Simulation summary

DFT-PBE predicts that a (11-20)-oriented surface of Ti2CN (R-3m) (7.6-Å-thick slab) has a mean distance to the nearest neighbour of 2.059 Å, a distance between the film's outermost nuclei of 6.117 Å and a shortest distance between two atoms of 1.996 Å.
DFT-PBE gives Mn3Ni3AsP2 (P-6) (remark: not the ground state) a density of states within about 0.4 eV of the Fermi level of 0.678 states/eV per atom, a spin polarisation near the Fermi level of -38.65 % and a largest spin moment on one atom of 2.431 μB.
DFT-PBE gives Si3Ge2Sn (Imm2) a lattice constant a of 4.065 Å, a lattice constant b of 4.070 Å, a lattice constant c of 17.31 Å, a density of 4.039 g/cm³, a mean distance to the nearest neighbour of 2.462 Å and a shortest distance between two atoms other than H of 2.414 Å.
DFT-PBEsol gives a (110) film of InAs (about 9 Å thick, with N for the outermost As) an electron affinity of 4.70 eV.
DFT-r2SCAN predicts that VMoN2 (P63/mmc) has a computed band gap of 0.00 eV.
DFT-r2SCAN predicts that RbK5F6 (C2/m) (remark: doubtful) has a hole mass (harmonic mean over directions) of 3.041 m_e.
DFT-r2SCAN gives a (010)-oriented surface of TlBS3 (P21/c) (11.8-Å-thick slab) an electron affinity of 2.66 eV.
WC gives Ta3Nb2C5 (C2/m) (remark: doubtful: it includes the strain energy of another functional's geometry) a formation energy of -0.71 eV per atom.
PBE+D3(BJ) gives an atomically thin sheet of NbSnS4 (C2/m) (number of layers: 1) a formation energy of -0.68 eV per atom.
DFT (LDA) predicts that Sc3AlInN5 (P2/m) (remark: doubtful: it includes the strain energy of another functional's geometry) has a formation energy of -1.61 eV per atom.
DFT-PBE gives an atomically thin sheet of SbAs3P3I3 a mean distance to the nearest neighbour of 2.590 Å, a height between the outermost atoms of 6.210 Å, a lattice constant a of 3.679 Å, a lattice constant b of 9.420 Å, a mean distance from As to its 3 nearest neighbours of 2.438 Å and a mean distance from Sb to its 3 nearest neighbours of 2.919 Å.
DFT-PBE predicts that neutral H at an interstitial site in orthorhombic KNbO3 (30 atoms/cell) has a computed widest gap near the Fermi level of 1.695 eV and a computed gap between filled and empty levels of 0.000 eV.
vdW-DF-cx predicts that C substituting for N (site 2 of 3) in HfZrTiN3 (C2) (1 in 15) (remark: doubtful: it includes the strain energy of another functional's geometry) has a substitution energy of 2.05 eV.
DFT-r2SCAN predicts that Bi substituting for Sn in GeSiCSn (R3m) (1 in 7) (remark: doubtful) has a density of states within about 0.4 eV of the Fermi level of 0.125 states/eV per atom.
DFT-r2SCAN gives S-site As (site 2 of 2) in Cd3SSeTe (P3m1) (1 out of 6) a computed widest gap near the Fermi level of 0.576 eV and a computed gap between filled and empty levels of 0.000 eV.
DFT (LDA) gives an atomically thin sheet of InGaSe2 (R3m) (number of layers: 1) a formation energy of -0.47 eV per atom.
DFT (LDA) predicts that an atomically thin sheet of ZrTiSe3Te (Pm) (3 monolayers) (remark: doubtful) has a work function of 5.32 eV.
Stillinger-Weber (force field) gives Zn4Te2SSe (Amm2) a transverse speed of sound in a polycrystal of 2.507 km/s and an elastic Debye temperature of 286.3 K.
DFT-PBE gives a (11-20)-oriented surface of BaAg2S2 (P-3m1) (4.4-Å-thick slab) an ionization energy of 3.92 eV.
DFT-PBE predicts that Cs2Pb2Cl5F (Amm2) has a mean distance from Cl to its 2 nearest neighbours of 2.908 Å.
DFT-HSE06 gives a (11-20)-oriented surface of BaHfN2 (R3m) (5.5-Å-thick slab) a computed band gap of 0.98 eV. Experimentally, bulk BaHfN2 (P4/nmm) has a band gap of 2.17 eV (polycrystal, optical absorption edge).
DFT-r2SCAN predicts that Ba2TiSnO6 (P4/mmm) has a volume of 13.5 Å³ per atom.
DFT-PBEsol predicts that a neutral Au antisite on the Sn site in Au2In3Sn (R3m) (24-atom supercell, referenced to the pure elements) has a formation energy of 0.36 eV.
DFT-r2SCAN gives a neutral Ta-site vacancy (next to 3 C and 3 N) in Ta2Nb2CN3 (P3m1) (32 atoms/cell) a mean outward shift of the defect site's first shell of neighbours of 0.106 Å and a largest shift of a host atom of 0.140 Å.
HSE06@PBE gives the (010) surface of In4GaP4As (Cm) (6.2 Å film) an ionization energy of 5.57 eV.
HSE03 predicts that LaAlO3 (Imma) has a computed widest gap near the Fermi level of 5.007 eV and a computed gap between filled and empty levels of 5.007 eV. In the lab, LaAlO3 (R-3c) shows a band gap of 5.6 eV (single crystal, optical measurement).
MACE-MPA-0 (machine-learned potential) predicts that LiAgFeNi3O8 (R3m) (remark: doubtful: the cell and its end members may not have kept one structure) has an energy of mixing from Li2FeNi3O8 and Ag2FeNi3O8 in the R-3m structure of 20.34 meV/atom.
DFT-PBEsol predicts that a neutral Y-site vacancy in LaYSi (I4/mmm) (30-atom supercell, referenced to the pure elements) has a formation energy of 0.44 eV.
rev-vdW-DF2 gives Zr-site Sb in HfZrTiSe6 (P3m1) (1 out of 4) (remark: doubtful: it includes the strain energy of another functional's geometry) a substitution energy of 4.44 eV.
HSE06@PBE predicts that the (001) surface of rock-salt CaSe (Fm-3m) (8.8 Å film) has an electron affinity of 1.99 eV. Experiment gives CaSe (Fm-3m) an electron affinity of 2.32 eV (temperature dependence of conductivity and thermionic emission).
DFT-PBE predicts that alpha-CsPbI3 (Pm-3m) has an electron effective mass of 0.18 electron masses.
DFT-r2SCAN gives ZrSn3O8 (I-42m) (remark: doubtful: the cell and its end members may not have kept one structure) an energy of mixing from ZrO2 and SnO2 in the P42/nmc structure of -6.729 meV/atom.